{"formula": "paraelectric hexagonal YMO", "case": "biaxially strained by +2% in the (10-10) plane", "expt.": "YMnO3 (hexagonal, P63cm): saturation moment per atom = 0.04 μB (in a saturating field, average per Mn over oxygen-deficient strained film on Al2O3 with coexisting ferromagnetic and antiferromagnetic regions, SQUID magnetometry)", "xc": "LDA+U", "net magnetization [Bohr magnetons per atom]": 0.80}
{"formula": "bismuth telluride iodide", "case": "sheet", "xc": "HSE03", "remark": "doubtful", "CBM depth below vacuum [eV]": 4.26}
{"formula": "ordered GaP₀.₅Sb₀.₅", "sg": "No. 115", "case": "biaxially strained by +1.5% in the (001) plane", "xc": "LAK", "remark": "doubtful: the result may have an error that comes from the set-up or the analysis; without LO-TO splitting", "highest optical phonon frequency at Γ [cm-1]": 331}
{"formula": "ordered Sn₀.₂₅Ge₀.₅Si₀.₂₅O₂", "sg": "No. 65", "xc": "SCAN", "remark": "doubtful: it includes the strain energy of another functional's geometry", "formation energy from the elements [eV/atom]": -2.09}
{"formula": "VFeC", "sg": "P3m1", "case": "+1.6% uniaxial strain along [0001], other dimensions held", "xc": "DFT (r2SCAN)", "net magnetization [Bohr magnetons per atom]": 0.64}
{"formula": "magnesium lithium germanide (Mg₂LiGe)", "sg": "No. 216", "xc": "DFT (r2SCAN)", "formation energy from the elements [eV/atom]": -0.12}
{"formula": "Ge2SbGaTe5", "sg": "P3m1", "case": "-2% biaxial strain in the (0001) plane", "xc": "vdW-DF-C09", "electronic density of states near the Fermi level (within about 0.2 eV) [states/eV per atom]": 0.312, "E_strain [meV/atom]": 5.560, "avg. in-plane stress (+ = tension) [GPa]": -1.581}
{"formula": "potassium silver cobalt fluoride (K₂AgCoF₆)", "sg": "No. 225", "xc": "MACE-MPA-0 (machine-learned potential)", "Hill shear modulus [GPa]": 12.51, "VRH Young's modulus [GPa]": 33.50, "elastic constant C11 [GPa]": 51.45, "elastic constant C12 [GPa]": 26.18, "elastic constant C44 [GPa]": 12.43, "ν_VRH": 0.339}
{"formula": "Cr-Pb compound Cr₃Pb", "sg": "No. 223", "xc": "MACE-MPA-0 (machine-learned potential)", "volume [Å^3/atom]": 14.9}
{"formula": "CGe₂Si₄", "sg": "No. 8", "xc": "DFT-LDA", "shortest Ge–neighbor distance in the first coordination shell [angstrom]": 1.981, "maximum first-shell bond length around germanium [angstrom]": 2.412}
{"formula": "rutile hafnia", "sg": "No. 136", "xc": "DFT (PBEsol)", "remark": "doubtful", "elastic constant C33 [GPa]": 491.6}
{"formula": "lithium vanadium niobium oxide (Li₂VNbO₆)", "sg": "No. 148", "xc": "DFT (PBEsol)", "remark": "doubtful: it includes the strain energy of another functional's geometry", "formation energy from the elements [eV/atom]": -2.47}
{"formula": "CdMn₂O₆Si", "sg": "No. 164", "xc": "DFT (PBEsol)", "remark": "not the ground state", "net magnetization [Bohr magnetons per atom]": 0.80}
{"formula": "ordered InTe₀.₅Se₀.₅", "case": "sheet", "xc": "DFT (PBE)", "remark": "doubtful", "ionization potential [eV]": 5.45}
{"formula": "Nb-Cu compound NbCu", "sg": "No. 194", "xc": "DFT (r2SCAN)", "remark": "doubtful", "electronic density of states near the Fermi level (within about 0.2 eV) [states/eV per atom]": 0.528}
{"formula": "SnSb2Te4", "case": "sheet", "xc": "hybrid DFT (HSE06)", "computed minimum direct band gap [eV]": 0.876}
{"formula": "BrHg₂P", "case": "sheet", "xc": "LAK", "remark": "doubtful", "workfunction [eV]": 4.06}
{"formula": "Al2PCl", "sg": "Pmn21", "xc": "MACE-MPA-0 (machine-learned potential)", "formation energy from the elements [eV/atom]": -0.63}
{"formula": "iron osmium oxide (FeOsO₄)", "sg": "No. 12", "xc": "PBE+U", "formation energy from the elements [eV/atom]": -1.53}
{"formula": "In2GaP3", "sg": "I-4m2", "xc": "DFT (PBEsol)", "bulk modulus B [GPa]": 72}
{"formula": "WGeSi", "sg": "I4mm", "xc": "DFT (PBE)", "lowest optical phonon frequency at Γ (imaginary shown as negative) [cm-1]": 172.2}
{"formula": "4H-silicon carbide", "case": "initial space group P63mc, form 2", "xc": "GFN1-xTB (tight binding)", "relative energy vs. the P3m1 polymorph [meV/atom]": 9.04}
{"formula": "ordered CuIn₀.₇₅Al₀.₂₅O₂", "sg": "No. 12", "case": "biaxially strained by +1.5% in the (001) plane, cell otherwise fixed", "xc": "vdW-DF-cx", "CBM effective mass [m_0]": 0.45}
{"formula": "Fe2CoPt", "sg": "Pmmm", "xc": "DFT (PBEsol)", "density [g/cm3]": 12.48, "mean distance to the closest neighbouring atom [angstrom]": 2.494, "lattice parameter along the a axis [angstrom]": 2.641, "b-axis length [angstrom]": 3.518, "unit cell dimension c [angstrom]": 5.239, "average of the 12 shortest interatomic distances from the Pt site [angstrom]": 2.617}
{"formula": "cubic SrRuO3", "sg": "Pm-3m", "case": "at 5 GPa", "expt.": "SrRuO3 (Pnma) at ambient pressure: ordered moment = 1.4 μB (for Ru, neutron powder diffraction)", "xc": "DFT (PBEsol)", "electronic density of states near the Fermi level (within about 0.2 eV) [states/eV per atom]": 0.644, "spin polarization ratio near the Fermi energy [%]": 8.94, "maximum atom-resolved spin moment [Bohr magnetons]": 0.617}
{"formula": "LaAgTa2O7", "sg": "I-4m2", "case": "-2% uniaxial strain along [110]", "xc": "DFT (PBE)", "average transverse strain [%]": 0.738}
{"formula": "stibiocolumbite (NbO₄Sb)", "xc": "DFT (r2SCAN)", "remark": "without LO-TO splitting", "highest optical phonon frequency at Γ [cm-1]": 901}
{"formula": "CO₅Sb₂", "sg": "No. 44", "xc": "DFT-LDA", "formation energy from the elements [eV/atom]": -1.39}
{"formula": "tin iron niobium oxide (Sn₂FeNbO₆)", "sg": "No. 25", "xc": "DFT-LDA", "maximum atom-resolved spin moment [Bohr magnetons]": 3.863}
{"formula": "ordered chalcopyrite zinc tin phosphide", "expt.": "formation enthalpy = -86.6 kJ/mol", "xc": "DFT (PBEsol)", "formation energy from the elements [eV/atom]": -0.19}
{"formula": "ordered Ba₀.₅Sr₀.₅ZrO₃", "sg": "No. 25", "xc": "SevenNet-0 (machine-learned potential)", "remark": "without LO-TO splitting", "highest optical phonon frequency at Γ [cm-1]": 734}
{"formula": "ordered Hf₀.₅Zr₀.₅O₂", "sg": "No. 115", "case": "uniaxial strain ε = +3.6% along [001]", "xc": "DFT (PBEsol)", "E_strain [meV/atom]": 11.54, "uniaxial stress σ (positive in tension) [GPa]": 9.191}